formula & space group & system & method & remark & result & experiment \\
\hline
langasite-type Sr$_{3}$Ga$_{3}$Si$_{2}$TaO$_{14}$ & - & - & HSE06@PBE & - & theoretical largest E$_{g}$ near the Fermi energy 5.935 eV; theoretical energy of the lowest unoccupied state relative to the highest occupied state 5.935 eV & - \\
Mo2SSe3 & P3m1 & - & PBE0@PBE & - & theoretical largest E$_{g}$ near the Fermi energy 1.804 eV; theoretical energy of the lowest unoccupied state relative to the highest occupied state 1.804 eV & - \\
beta-cristobalite SiO$_{2}$ & I$\bar{4}$2d & substitutional germanium impurity at the silicon site (GeSi), site fraction 1/8 & DFT (PBE) & - & theoretical largest E$_{g}$ near the Fermi energy 5.247 eV; theoretical energy of the lowest unoccupied state relative to the highest occupied state 5.247 eV & undoped SiO2 (phase not stated): band gap = 9.0 eV (indirect) \\
Zn$_{4}$Mg$_{2}$Se$_{3}$Te$_{3}$ & P3m1 & - & HSE06@PBE & - & theoretical largest E$_{g}$ near the Fermi energy 1.527 eV; theoretical energy of the lowest unoccupied state relative to the highest occupied state 1.527 eV & - \\
BN & - & isolated sheet & DFT (PBEsol) & - & theoretical largest E$_{g}$ near the Fermi energy 4.645 eV; theoretical energy of the lowest unoccupied state relative to the highest occupied state 4.645 eV & - \\
In3GaSe3S & P3m1 & - & r2SCAN+D4 & - & theoretical largest E$_{g}$ near the Fermi energy 0.895 eV; theoretical energy of the lowest unoccupied state relative to the highest occupied state 0.895 eV & - \\
cadmium tin sulfide (CdSn$_{5}$S$_{6}$) & Pm & - & r2SCAN+rVV10 & - & theoretical largest E$_{g}$ near the Fermi energy 0.720 eV; theoretical energy of the lowest unoccupied state relative to the highest occupied state 0.720 eV & - \\
Bi$_{2}$Se$_{2}$Te & - & isolated sheet & rSCAN & - & theoretical largest E$_{g}$ near the Fermi energy 1.386 eV; theoretical energy of the lowest unoccupied state relative to the highest occupied state 1.386 eV & - \\
Zn$_{3}$S$_{2}$Se & P3m1 & substitutional indium impurity at the zinc site (InZn) (site 6 of 6), site fraction 1/18 & r2SCAN meta-GGA & doubtful: the moment doesn't fit the electron count, so bands are partly filled on this k-mesh & theoretical largest E$_{g}$ near the Fermi energy 1.621 eV; theoretical energy of the lowest unoccupied state relative to the highest occupied state 0.000 eV & - \\
α-Ge$_{3}$N$_{4}$ & - & - & DFT (PBE) & - & theoretical largest E$_{g}$ near the Fermi energy 2.348 eV; theoretical energy of the lowest unoccupied state relative to the highest occupied state 2.348 eV & - \\
lanthanum yttrium aluminum oxide (LaYAl$_{2}$O$_{6}$) & R32 & substitutional zirconium impurity at the yttrium site (ZrY), site fraction 1/4 & RPBE & - & theoretical largest E$_{g}$ near the Fermi energy 3.909 eV; theoretical energy of the lowest unoccupied state relative to the highest occupied state 0.000 eV & - \\
hexagonal diamond Si & P6$_{3}$/mmc & with -1.5% equibiaxial strain applied parallel to (0001) & PW91 & - & theoretical largest E$_{g}$ near the Fermi energy 0.442 eV; theoretical energy of the lowest unoccupied state relative to the highest occupied state 0.442 eV & unstrained Si (4-layer polytype, P63/mmc): band gap = 1.2 eV (optical transmission) \\
Zn2GeSiN4 & Pc & neutral Si-on-Ge antisite, 32-atom cell & HSE06@PBE & - & theoretical largest E$_{g}$ near the Fermi energy 4.283 eV; theoretical energy of the lowest unoccupied state relative to the highest occupied state 4.283 eV & - \\
CuBaB$_{2}$O$_{5}$ & C2 & neutral hydrogen at an interstitial site (H$_\text{i}$), cell size N$_{atoms}$ = 27 & DFT (PBE) & doubtful & theoretical largest E$_{g}$ near the Fermi energy 1.969 eV & - \\
lead tin fluoride (PbSnF$_{4}$) & C222$_{1}$ & substitutional antimony impurity at the tin site (SbSn), site fraction 1/4 & HSE06 hybrid DFT & - & theoretical largest E$_{g}$ near the Fermi energy 3.286 eV; theoretical energy of the lowest unoccupied state relative to the highest occupied state 0.000 eV & undoped PbSnF4 (fluorite, Fm-3m): band gap = 3.5 eV (quenched to room temperature) \\
gallium aluminum arsenide (Ga$_{2}$AlAs$_{3}$) & I$\bar{4}$m2 & neutral copper at an interstitial site (Cu$_\text{i}$), biaxially strained by +1% in the (001) plane, cell of 30 atoms & DFT (PBE) & - & theoretical largest E$_{g}$ near the Fermi energy 0.345 eV; theoretical energy of the lowest unoccupied state relative to the highest occupied state 0.000 eV & - \\
Mg$_{2}$GeSiO$_{6}$ & R3 & neutral germanium interstitial (Ge$_\text{i}$), cell size N$_{atoms}$ = 40 & DFT-LDA & - & theoretical largest E$_{g}$ near the Fermi energy 1.893 eV; theoretical energy of the lowest unoccupied state relative to the highest occupied state 1.893 eV & - \\
Mo$_{3}$WS$_{3}$Te$_{5}$ & P1 & - & DFT-LDA & - & theoretical largest E$_{g}$ near the Fermi energy 0.459 eV; theoretical energy of the lowest unoccupied state relative to the highest occupied state 0.459 eV & - \\
rock-salt BaTe & Fm$\bar{3}$m & neutral carbon at an interstitial site (C$_\text{i}$), cell size N$_{atoms}$ = 32 & HSE06 hybrid DFT & - & theoretical largest E$_{g}$ near the Fermi energy 1.853 eV; theoretical energy of the lowest unoccupied state relative to the highest occupied state 1.853 eV; total magnetization of the cell 2 Bohr magnetons; max. atomic spin moment m$_{s}$ 0.722 Bohr magnetons & - \\
HfSnGe2O8 & Cmm2 & neutral O vacancy (site 2 of 4), 24-atom cell & DFT (PBEsol) & - & theoretical largest E$_{g}$ near the Fermi energy 1.134 eV; theoretical energy of the lowest unoccupied state relative to the highest occupied state 1.134 eV & - \\
niobium vanadium oxide (NbVO$_{5}$) & Cc & neutral vanadium vacancy defect (Va$_\text{V}$), cell size N$_{atoms}$ = 28 & DFT (PBE) & - & theoretical largest E$_{g}$ near the Fermi energy 1.078 eV; theoretical energy of the lowest unoccupied state relative to the highest occupied state 1.078 eV & - \\
Mo$_{4}$S$_{3}$Se$_{4}$Te & Cm & neutral antisite tellurium on the selenium sublattice (TeSe) (site 4 of 4), cell size N$_{atoms}$ = 24 & GFN1-xTB (tight binding) & doubtful: it relaxed to a cell whose proportions differ from the given one's by over 8% & theoretical largest E$_{g}$ near the Fermi energy 0.882 eV; theoretical energy of the lowest unoccupied state relative to the highest occupied state 0.882 eV & - \\
beta-RuP$_{4}$ & P$\bar{1}$ & neutral phosphorus vacancy defect (VP) (site 2 of 6), cell size N$_{atoms}$ = 30 & r2SCAN meta-GGA & - & theoretical largest E$_{g}$ near the Fermi energy 0.201 eV; theoretical energy of the lowest unoccupied state relative to the highest occupied state 0.000 eV & undoped RuP4 (h, triclinic, P-1): band gap = 0.64 eV (powder, 400 to 550 K, thermal gap, twice the resistivity activation energy, resistivity vs temperature) \\
Cs2Mg2Br3I3 & P-6m2 & - & PBE0 & - & theoretical largest E$_{g}$ near the Fermi energy 5.411 eV; theoretical energy of the lowest unoccupied state relative to the highest occupied state 5.411 eV & - \\